Ta5NbN3 (Cm) / RPBE / density of electronic states g(E) within roughly 0.2 eV on either side of the Fermi level 0.361 states/eV per atom
Li5In4 (P-3m1), ε_[11-20] = +1.6%, uniaxial / r2SCAN / length of lattice vector a 4.746 angstrom / cell length c 8.838 angstrom / ρ_calc 4.710 g cm⁻³ / mean distance to the closest neighbouring atom 2.878 angstrom / shortest In–neighbor distance in the first coordination shell 2.844 angstrom / first-shell In bond distance (max.) 3.526 angstrom
SnCSi2O8 (P3m1), at 4.5 GPa / PBEsol / volume strain ε_V -3.002 %
ZrW2MoN4 (P2/m), ε_[100] = +1.6%, uniaxial / PBEsol / atomic volume 10.4 Å³/atom
InAl5N6 (Cm), (100) plane strained biaxially by +2.4%, remaining dimensions unchanged / HSE06@PBE / theoretical electronic band gap 3.68 eV
Au / PET-MAD-S 1.6 (machine-learned potential) / atomic volume 17.8 Å³/atom; vs measured: volume = 16.88 Å³/atom (293 K, diffraction)
MgCdZn2S4 (P3m1), -3% uniaxial strain along [0001], other dimensions held / PBE / hole effective mass (harmonic mean over directions) 0.531 m₀ / E_strained − E_unstrained 7.654 meV atom⁻¹ / σ (uniaxial, tension positive) -3.484 GPa
In3GaAs2Bi2 (R3m) / LDA (remark: without LO-TO splitting) / highest optical phonon frequency at Γ 215 cm⁻¹
MoB (I41/amd) / MACE-MPA-0 (machine-learned potential) / atomic volume 10.4 Å³/atom; vs measured: volume = 10.23 Å³/atom (diffraction)
Sn2CGe (Pmm2) / rev-vdW-DF2 (remark: doubtful: it relaxed to a cell whose proportions differ from the given one's by over 8%) / theoretical electronic band gap 0.00 eV
MgH4ZnO4 (P2/m) / r2SCAN+D3(BJ) (remark: doubtful: it includes the strain energy of another functional's geometry) / formation energy per atom -1.61 eV atom⁻¹
PdPtSi2 (Pmn21) / PBE (remark: doubtful: it includes the strain energy of another functional's geometry) / formation energy per atom -0.58 eV atom⁻¹
antifluorite Mg2Sn (Fm-3m), at 3 GPa / LDA+SOC (remark: doubtful) / density of electronic states g(E) within roughly 0.2 eV on either side of the Fermi level 0.088 states/eV per atom
AlInGa2O6 (P-3m1), (10-10) biaxial strain, ε = -1.5% / r2SCAN (remark: doubtful: it includes the strain energy of another functional's geometry) / E_strained − E_unstrained -0.632 meV atom⁻¹
PdAu7 (Cmmm), ε_[100] = -1%, uniaxial / WC (remark: doubtful) / E_strained − E_unstrained 0.230 meV atom⁻¹
ordered TiSi0.625Ge0.375 (P2/m), ε_[001] = +2%, uniaxial / PBEsol / first-shell Si bond distance (max.) 3.028 angstrom / average strain perpendicular to the loading direction -0.737 %